First-principles data

Ta3W2V (space group P4/mmm) / LDA (VWN) / theoretical electronic band gap 0.00 eV
ordered Ga0.5Al0.5P (space group P-4m2) / HSE06 (remark: doubtful: it includes the strain energy of another functional's geometry) / E_form -0.62 eV/atom
Zn5AuCu2 (space group I4/mmm), at the lattice parameters of Pd5AuCu2 / r2SCAN / mean distance to the closest neighbouring atom 2.726 angstrom / ⟨d_NN⟩ (Zn site, 12-fold coordination) 2.735 angstrom
Ir2Pt (space group Immm) / HSE06 / density of states N(E) averaged over approximately E_F ± 0.2 eV 0.862 states/eV per atom / average v_F 5.718 10⁵ m/s
In3GaPAs3 (space group P3m1) / PBE0 / theoretical electronic band gap 1.11 eV
ordered InP0.2Sb0.8 (space group R3m), under biaxial strain of +1.5% in the (0001) plane / r2SCAN / volume per atom 34.0 Å³ per atom
SrAuSb (space group P63/mmc) / optB88-vdW / volume per atom 28.4 Å³ per atom [measured: volume 27.40 Å³/atom (diffraction)]
Ta4CuAu2 (space group Cmmm), at the lattice parameters of Ta4CuNi2 / r2SCAN (remark: without LO-TO splitting) / top zone-centre optical mode 376 cm⁻¹
Hf2Si (space group I4/mcm), -1.2% biaxial strain in the (001) plane / LDA / theoretical electronic band gap 0.00 eV
ordered Ta0.5Nb0.5WC (space group Pm) / r²SCAN+D3(BJ)-ATM / density of states N(E) averaged over approximately E_F ± 0.4 eV 0.373 states/eV per atom
CaAg2SiS4 (space group I-42m) / PBEsol / single-crystal elastic constant C13 53.17 GPa / single-crystal elastic constant C33 51.08 GPa / single-crystal elastic constant C44 16.84 GPa / Poisson's ratio (Voigt–Reuss–Hill average) 0.415 / longitudinal acoustic velocity (polycrystalline average) 4.300 km/s / transverse acoustic velocity v_T in polycrystalline form 1.637 km/s
Mo2CrMn3 (space group R-3m), +1% biaxial strain in the (0001) plane / MS-PBEl / volume per atom 12.4 Å³ per atom
GaBiIn2S6 (space group Cm) / optB88-vdW / direction-averaged hole mass m_h (harmonic mean) 0.869 m₀
ZrCuGaSn (space group P-1) / PBEsol / unit-cell edge length a 4.005 angstrom / unit cell dimension b 4.038 angstrom / unit-cell parameter c 4.304 angstrom / volumetric mass density 8.188 g/cm^3 / mean distance to the closest neighbouring atom 2.843 angstrom / average distance from Cu to its 12 nearest neighbors 2.911 angstrom
YGe3 (space group Cmcm), biaxially strained by +2.4% in the (010) plane, cell otherwise fixed / PBEsol / lowest zone-center optical phonon frequency (negative if imaginary) 47.44 cm⁻¹
ScW5 (space group Cmmm) / r2SCAN / density of states N(E) averaged over approximately E_F ± 0.2 eV 0.623 states/eV per atom
Zr4CN3 (space group Amm2) / LDA / theoretical electronic band gap 0.00 eV
InAlPAs (space group P3m1) / PBEsol+D3 / theoretical electronic band gap 1.10 eV
ordered SrTe0.25S0.75 (space group Pm-3m) / PBEsol / E_form -1.99 eV/atom
zinc metasilicate (ZnSiO3) (space group R32) / r2SCAN (remark: doubtful) / direction-averaged hole mass m_h (harmonic mean) 1.296 m₀
ordered Ge0.375Si0.625 (space group R3m), at the lattice parameters of Sn3Si5 / MACE-MPA-0 (machine-learned potential) / lowest zone-center optical phonon frequency (negative if imaginary) 61.19 cm⁻¹
WC-type ruthenium monoboride / HLE17 / density of states N(E) averaged over approximately E_F ± 0.2 eV 0.315 states/eV per atom / average v_F 6.286 10⁵ m/s
cobalt disilicide (CoSi2) (space group I4/mcm) / LDA / E_form -0.50 eV/atom [measured: CoSi2 (Fm-3m): formation enthalpy -24.6 kcal/mol (298 K)]
MnCdSe2 (space group R-3m), at the lattice parameters of MnHgSe2 / LDA / net magnetization 0.70 μ_B/atom
PbB2HfO6 (space group R-3) / PBEsol / E_form -2.57 eV/atom
MgVI4 (space group R-3m), +3.6% strain applied along the [11-20] axis / PBE0 / largest on-site spin moment 2.837 Bohr magnetons
Na2SrMgBi2 (space group P-4m2) / PBEsol / E_form -0.45 eV/atom
ordered Mg0.6Zn0.4O (space group R-3m), P = 6 GPa / PET-OMAD-S (machine-learned potential) / mean κ_lat (T = 300 K) 11.38 W/mK / basal-plane (⊥ c) lattice thermal conductivity at T = 300 K 13.20 W/mK / lattice thermal conductivity κ_L along c at 300 K 7.722 W/mK / orientation-averaged phonon thermal conductivity at 300 K for isotopically pure material 11.74 W/mK
CdSiN2 (space group I-42d), under biaxial strain of -0.75% in the (001) plane / PBEsol / volume per atom 11.7 Å³ per atom
CsCdCl3 (space group P63/mmc) / r2SCAN / E_form -1.80 eV/atom [measured: CsCdCl3 (6-layer polytype, P63/mmc): formation enthalpy -1.81 eV/atom (powder, 298.1 K, solution calorimetry)]
HgMn3STe3 (space group C2) / TASK / largest on-site spin moment 4.345 Bohr magnetons
ordered Cs0.5Rb1.5S (space group P-4m2) / HSE06 / theoretical electronic band gap 2.80 eV